{"compound": "galena (PbS)", "system": "(001) slab, 9.0 Å film", "experimental value": "bulk PbS (Fm-3m): band gap = 0.41 eV (powder, diffuse reflectance)", "method": "HSE06 hybrid DFT", "calculated band gap [eV]": 1.5}
{"compound": "TiSi2", "system": "thin (001)-oriented layer, about 11 Å thick, with Zr for the outermost Ti", "method": "DFT-LDA", "calculated band gap [eV]": 0.0}
{"compound": "AgI(110) slab", "space_group": "Fm-3m", "system": "6.3 Å film", "experimental value": "bulk AgI (wurtzite, P63mc): band gap = 2.8 eV (300 K)", "method": "DFT (PBEsol)", "calculated band gap [eV]": 0.3}
{"compound": "InSb-I(110) slab", "system": "14.1 Å film", "experimental value": "bulk InSb (sphalerite, F-43m): band gap = 0.17 eV (300 K, direct)", "method": "DFT (PBE)", "calculated band gap [eV]": 0.4}
{"compound": "B2CSe", "space_group": "R3m", "system": "2D sheet, 1 layer", "method": "HSE06@PBE", "calculated band gap [eV]": 1.5}
{"compound": "Ti4NiPt3Si4", "space_group": "P-43m", "method": "TASK", "calculated band gap [eV]": 1.0}
{"compound": "WSiGe(010) slab", "space_group": "Pmmn", "system": "8.0 Å film", "method": "DFT (PBE)", "calculated band gap [eV]": 0.0}
{"compound": "Y2GaAlN4", "space_group": "Cm", "method": "DFT (PBEsol)", "calculated band gap [eV]": 1.3}
{"compound": "Sn6MgZnO8", "space_group": "P1", "method": "HSE06 hybrid DFT", "calculated band gap [eV]": 1.6}
{"compound": "FeCoNiAl", "space_group": "P4mm", "method": "DFT (PBEsol)", "calculated band gap [eV]": 0.0}
{"compound": "SnGe3S2Se2", "space_group": "Pm", "system": "2D sheet, 2 layers", "method": "r²SCAN+rVV10", "calculated band gap [eV]": 1.3}
{"compound": "AlB2-type VB2(11-20) slab", "system": "6.0 Å film", "experimental value": "bulk VB2 (P6/mmm): band gap = 0 eV (a metal, no gap)", "method": "MS2", "calculated band gap [eV]": 0.0}
{"compound": "Zr3CN2", "space_group": "P2_1/m", "method": "DFT (PBEsol)", "calculated band gap [eV]": 0.0}
{"compound": "ordered InP0.8Sb0.2(11-20) slab", "space_group": "R3m", "system": "6.4 Å film", "method": "vdW-DF-cx", "calculated band gap [eV]": 0.5}
{"compound": "B4N3P", "space_group": "R-3m", "system": "2D sheet, 2 layers", "method": "HSE06@PBE", "calculated band gap [eV]": 4.0}
{"compound": "PdNiGeSi", "space_group": "Pmn21", "method": "PBE+rVV10L", "calculated band gap [eV]": 0.0}
{"compound": "ordered PbTe0.5S0.5(11-20) slab", "space_group": "R-3m", "system": "4.4 Å film", "method": "optB88-vdW", "calculated band gap [eV]": 1.5}
{"compound": "Sr4As2O", "system": "thin (100)-oriented layer, about 7 Å thick (on the ordered crystal's own axes)", "method": "PBE+D3", "calculated band gap [eV]": 0.0}
{"compound": "ordered Ga0.5Al0.5N", "space_group": "P3m1", "method": "HSE06 hybrid DFT", "calculated band gap [eV]": 4.2}
{"compound": "MgV2O6", "space_group": "C2/m", "method": "HSE06 hybrid DFT", "calculated band gap [eV]": 4.0}
{"compound": "Hf3SiO8(100) slab", "space_group": "Cmmm", "system": "9.9 Å film", "method": "r2SCAN meta-GGA", "calculated band gap [eV]": 2.3}
{"compound": "InSn", "space_group": "P4/mmm", "experimental value": "InSn (phase not stated): band gap = 0 eV (a metal, no gap)", "method": "DFT (PBEsol)", "calculated band gap [eV]": 0.0}
{"compound": "InGaS2", "space_group": "R3m", "method": "HSE06@PBE", "calculated band gap [eV]": 1.6}
{"compound": "monoclinic InTaO4(010) slab", "system": "5.8 Å film", "method": "HSE06@PBE", "calculated band gap [eV]": 4.6}